At the PBE+D3(BJ) level, TiS2 (P-3m1) shows a mass per unit volume of 3.457 g/cm³, an average nearest-neighbor distance of 2.408 Å, a lattice parameter along the a axis of 3.356 Å, a c-axis lattice parameter of 5.516 Å and an average of the 6 shortest interatomic distances from the Ti site of 2.408 Å. In the lab, TiS2 (P-3m1) shows a density of 3.22 g/cm³ (293 K) and a = 3.4, c = 5.7 Å (1T).
At the r2SCAN level, rock-salt ScS (Fm-3m) (+2% biaxial strain in the (001) plane) shows a mass per unit volume of 3.482 g/cm³, an average nearest-neighbor distance of 2.594 Å, a minimum first-shell coordination distance d_min of S of 2.594 Å, a maximum first-shell S–neighbour separation r_max of 2.661 Å and a strain perpendicular to the (001) plane of -0.563 %. As measured, unstrained ScS (Fm-3m) has a density of 3.59 g/cm³ (pycnometry).
At the r2SCAN level, AlB2-type YB2 shows a mass per unit volume of 5.037 g/cm³, an average nearest-neighbor distance of 2.175 Å, a lattice parameter along the a axis of 3.300 Å, a c-axis lattice parameter of 3.863 Å and an average of the 12 shortest interatomic distances from the Y site of 2.713 Å. As measured, YB2 (P6/mmm) has a density of 5.07 g/cm³ (AlB2 type, X-ray density) and a = 3.298 Å (AlB2 type).
According to PBEsol, NiIrFe2 (P2/m) (remark: not the ground state) has a mass per unit volume of 12.76 g/cm³, an average nearest-neighbor distance of 2.538 Å, a lattice parameter along the a axis of 4.362 Å, a b of 2.597 Å, a c-axis lattice parameter of 4.396 Å and a β (conventional cell) of 108.6 degrees.
According to PBE, orthorhombic ZnGeN2 has a mass per unit volume of 5.869 g/cm³, an average nearest-neighbor distance of 1.919 Å, a lattice parameter along the a axis of 5.511 Å, a b of 6.496 Å, a c-axis lattice parameter of 5.249 Å and an average of the 4 shortest interatomic distances from the Ge site of 1.882 Å. As measured, it has a = 5.467, b = 6.446, c = 5.191 Å (powder XRD, on the paper's own axes).
According to PBE, Zr3Si3N8 (Pm) has a mass per unit volume of 4.034 g/cm³, an average nearest-neighbor distance of 1.833 Å, a lattice parameter along the a axis of 8.208 Å, a b of 3.176 Å, a c-axis lattice parameter of 8.315 Å and a β (conventional cell) of 116.8 degrees.
According to PBE, BaSrZr2O6 (P4/mmm) has a mass per unit volume of 5.663 g/cm³, an average nearest-neighbor distance of 2.269 Å, a lattice parameter along the a axis of 5.933 Å, a c-axis lattice parameter of 4.193 Å and an average of the 6 shortest interatomic distances from the Zr site of 2.097 Å.
At the PBEsol level, Al4CuAg (P4/mmm) shows a mass per unit volume of 4.468 g/cm³, an average nearest-neighbor distance of 2.520 Å, a lattice parameter along the a axis of 4.122 Å, a c-axis lattice parameter of 6.111 Å and an average of the 10 shortest interatomic distances from the Ag site of 2.722 Å.
According to r2SCAN, SnSi2O6 (C2) has a mass per unit volume of 3.558 g/cm³, an average nearest-neighbor distance of 1.653 Å, a lattice parameter along the a axis of 9.219 Å, a b of 4.839 Å, a c-axis lattice parameter of 5.667 Å and a β (conventional cell) of 90.58 degrees.
At the PBEsol level, MoTaN2 (P-3m1) shows a mass per unit volume of 12.42 g/cm³, an average nearest-neighbor distance of 2.184 Å, a lattice parameter along the a axis of 2.865 Å, a c-axis lattice parameter of 5.736 Å and an average of the 6 shortest interatomic distances from the Ta site of 2.199 Å.
At the PBEsol level, WMnO4 (Cmmm) (antiferromagnetic order between adjacent (010) planes) shows a mass per unit volume of 8.053 g/cm³ and an average nearest-neighbor distance of 1.928 Å. In the lab, WMnO4 (huebnerite, P2/c) shows a density of 7.12 g/cm³ (specific gravity).
At the r2SCAN level, calcite-type TiBO3 (R-3c) shows a mass per unit volume of 3.777 g/cm³, an average nearest-neighbor distance of 1.518 Å, a lattice parameter along the a axis of 4.679 Å, a c-axis lattice parameter of 14.84 Å and an average of the 6 shortest interatomic distances from the Ti site of 2.067 Å. As measured, it has a = 4.672, c = 14.949 Å (diffraction).
At the PBE level, ZnPb (Pmma) shows a mass per unit volume of 8.947 g/cm³, an average nearest-neighbor distance of 2.899 Å, a lattice parameter along the a axis of 4.400 Å, a b of 3.877 Å, a c-axis lattice parameter of 5.932 Å and an average of the 12 shortest interatomic distances from the Pb site of 3.414 Å.
At the r2SCAN level, ScAl3O6 (Cm) shows a mass per unit volume of 3.822 g/cm³, an average nearest-neighbor distance of 1.862 Å, a lattice parameter along the a axis of 10.81 Å, a b of 2.926 Å, a c-axis lattice parameter of 6.337 Å and a β (conventional cell) of 105.8 degrees.
At the PBEsol level, AlPtEuGe2 (Imm2) shows a mass per unit volume of 8.905 g/cm³, an average nearest-neighbor distance of 2.586 Å, a lattice parameter along the a axis of 4.237 Å, a b of 4.385 Å, a c-axis lattice parameter of 10.42 Å and a mean distance between the Ge site and its first-shell neighbors of 2.608 Å.
At the PBEsol level, HfSnSi2O8 (P3m1) shows a mass per unit volume of 3.010 g/cm³, an average nearest-neighbor distance of 1.732 Å, a lattice parameter along the a axis of 5.528 Å, a c-axis lattice parameter of 10.03 Å and an average of the 4 shortest interatomic distances from the Hf site of 1.898 Å.
According to PBEsol, rutile NiF2 (P4_2/mnm) (remark: not the ground state) has a mass per unit volume of 4.898 g/cm³, an average nearest-neighbor distance of 1.986 Å, a lattice parameter along the a axis of 4.619 Å, a c-axis lattice parameter of 3.074 Å and an average of the 6 shortest interatomic distances from the Ni site of 1.995 Å. When it is measured, the density is 4.815 g/cm³ (rutile, 300 K, X-ray density) and a = 4.651, c = 3.084 Å (tetragonal).
According to r2SCAN, ordered NaTa0.5Nb0.5S3 (R3) has a mass per unit volume of 3.950 g/cm³, an average nearest-neighbor distance of 2.389 Å, a lattice parameter along the a axis of 6.649 Å, a c-axis lattice parameter of 16.87 Å and an average of the 2 shortest interatomic distances from the S site of 2.481 Å.
According to r2SCAN, AgK5Se3 (P-62m) has a mass per unit volume of 2.733 g/cm³, an average nearest-neighbor distance of 2.985 Å, a lattice parameter along the a axis of 8.883 Å, a c-axis lattice parameter of 4.803 Å and an average of the 3 shortest interatomic distances from the Ag site of 2.619 Å.
At the PBEsol level, Se (Pm-3m) shows a mass per unit volume of 6.066 g/cm³, an average nearest-neighbor distance of 2.786 Å, a lattice parameter along the a axis of 2.786 Å and an average of the 6 shortest interatomic distances from the Se site of 2.786 Å. Experimentally, Se (gray (metallic), hexagonal, P3121) has a density of 4.81 g/cm³ (293 K).
At the PBEsol level, GaCuBaH6 (F-43m) shows a mass per unit volume of 4.500 g/cm³, an average nearest-neighbor distance of 1.911 Å and a lattice parameter along the a axis of 7.419 Å.
According to PBEsol, Zn5Ca (P6/mmm) has a mass per unit volume of 6.059 g/cm³, an average nearest-neighbor distance of 2.655 Å, a lattice parameter along the a axis of 5.293 Å, a c-axis lattice parameter of 4.145 Å and an average of the 18 shortest interatomic distances from the Ca site of 3.260 Å. Measurements on Zn5Ca (P6/mmm) find a = 5.39, c = 4.22 Å (D2d).
At the PBE level, SrAg4CaO4 (C2) shows a mass per unit volume of 5.474 g/cm³, an average nearest-neighbor distance of 2.136 Å, a lattice parameter along the a axis of 8.766 Å, a b of 9.017 Å, a c-axis lattice parameter of 6.473 Å and a β (conventional cell) of 132.4 degrees.
At the PBE level, PtCoFe2 (Immm) shows a mass per unit volume of 11.84 g/cm³, an average nearest-neighbor distance of 2.481 Å, a lattice parameter along the a axis of 2.895 Å, a b of 4.251 Å, a c-axis lattice parameter of 8.338 Å and an average of the 12 shortest interatomic distances from the Pt site of 2.699 Å.
At the LDA level, anatase TiO2 (I4_1/amd) shows a mass per unit volume of 3.991 g/cm³, an average nearest-neighbor distance of 1.915 Å, a lattice parameter along the a axis of 3.747 Å, a c-axis lattice parameter of 9.467 Å and an average of the 6 shortest interatomic distances from the Ti site of 1.933 Å. Experimentally, TiO2 (I41/amd) has a density of 3.8 g/cm³ (anatase, powder, 298 K) and a = 3.785, c = 9.514 Å (anatase).
At the PBE+D3(BJ) level, ordered CuSe0.25Te0.75 (P4mm) shows a mass per unit volume of 7.307 g/cm³, an average nearest-neighbor distance of 2.533 Å, a lattice parameter along the a axis of 3.771 Å, a c-axis lattice parameter of 11.44 Å and an average of the 8 shortest interatomic distances from the Cu site of 2.611 Å.
At the PBE level, perovskite-type Rh3YB shows a mass per unit volume of 9.155 g/cm³, an average nearest-neighbor distance of 2.274 Å, a lattice parameter along the a axis of 4.200 Å and an average of the 12 shortest interatomic distances from the Y site of 2.970 Å. Experimentally, it has a = 4.163 Å (polycrystal, powder X-ray diffraction).
According to PBEsol, Sr2TiSnO6 (P4/mmm) (P4/mmm order with 67% unlike pairs) has a mass per unit volume of 5.759 g/cm³ and an average nearest-neighbor distance of 2.130 Å.
According to PBE, Ba3SiSe (P3m1) has a mass per unit volume of 4.322 g/cm³, an average nearest-neighbor distance of 3.285 Å and a lattice parameter along the a axis of 5.167 Å.
At the r2SCAN level, Ag3SBr (R32) shows a mass per unit volume of 6.319 g/cm³, an average nearest-neighbor distance of 2.567 Å, a lattice parameter along the a axis of 6.858 Å, a c-axis lattice parameter of 8.431 Å and a minimum nearest-neighbour distance for Ag of 2.496 Å.
At the PBEsol level, BiInTe (P3m1) shows a mass per unit volume of 8.132 g/cm³, an average nearest-neighbor distance of 3.071 Å, a lattice parameter along the a axis of 4.367 Å, a c-axis lattice parameter of 22.32 Å and an average of the 6 shortest interatomic distances from the Te site of 3.167 Å.
According to PBE, CdZnPb (P-6m2) (at 8 GPa) has a mass per unit volume of 10.08 g/cm³, an average nearest-neighbor distance of 2.814 Å and a mean distance between the Pb site and its first-shell neighbors of 3.056 Å.